DFT results

Mg1 Se3 Zn2 (Imm2, orthorhombic); PET-OMat-S (machine-learned potential); average volume per atom: 24.7 A^3/atom
Mo4S5Se3 (P3m1), +1% biaxial strain in the (0001) plane; PBE+D3(BJ); average volume per atom: 18.5 A^3/atom
Mg1 S1 Se1 Sn1 (R3m, rhombohedral); DFT (PBEsol); average volume per atom: 22.2 A^3/atom
Sn7SiC8 (P3m1); optB88-vdW; average volume per atom: 16.9 A^3/atom
rhombohedral antimony (R-3m, rhombohedral), pressure: 1.5 GPa; DFT (PBE); average volume per atom: 30.6 A^3/atom [experiment: Sb (R-3m) at ambient pressure: volume 29.99 Å³/atom (78 K, diffraction)]
zincblende boron phosphide; DFT (PBEsol); average volume per atom: 11.5 A^3/atom [experiment: volume 11.77 Å³/atom (diffraction)]
rhombohedral double perovskite Ba2BiTaO6, biaxially strained by +2% in the (0001) plane; DFT (PBE); average volume per atom: 16.6 A^3/atom
niobium oxide phosphate (Cc, monoclinic); SevenNet-l3i5 (machine-learned potential) (remark: doubtful: the cell's symmetry or starting geometry may have kept it from a lower structure); average volume per atom: 11.9 A^3/atom [experiment: NbPO5 (P4/n): volume 11.97 Å³/atom (298 K, diffraction)]
Na1 Sb1 (P4/mmm, tetragonal); SCAN; average volume per atom: 25.3 A^3/atom [experiment: Na1 Sb1 (P21/c): volume 29.80 Å³/atom (diffraction)]
MnP-type palladium monosilicide (Pnma, orthorhombic), biaxially strained by +1.5% in the (001) plane; PET-OMAD-S (machine-learned potential); average volume per atom: 14.7 A^3/atom [experiment: unstrained PdSi (Pnma): volume 14.51 Å³/atom (diffraction)]
ordered W0.5Mo0.5Se2 (P-6m2, hexagonal); GFN1-xTB (tight binding); average volume per atom: 19.4 A^3/atom
Ce1 Mg1 (Pm-3m, cubic), uniaxial strain ε = +2.4% along [001]; DFT (PBEsol); average volume per atom: 26.6 A^3/atom [experiment: unstrained Ce1 Mg1 (Pm-3m): volume 29.61 Å³/atom (diffraction)]
Ga1 Hf2 Nb1 O8 (I-4, tetragonal); PET-OMat-S (machine-learned potential); average volume per atom: 11.0 A^3/atom
Bi1 Na6 P1 (P-6m2, hexagonal), biaxially strained by +0.75% in the (0001) plane; r2SCAN meta-GGA; average volume per atom: 27.1 A^3/atom
Al2 Ga1 P3 (Cc, monoclinic); PET-OMAD-S (machine-learned potential); average volume per atom: 20.4 A^3/atom
Co1 Hf1 W1 (Fmmm, orthorhombic), biaxially strained by -0.75% in the (100) plane; CHGNet 0.3.0 (machine-learned potential); average volume per atom: 15.5 A^3/atom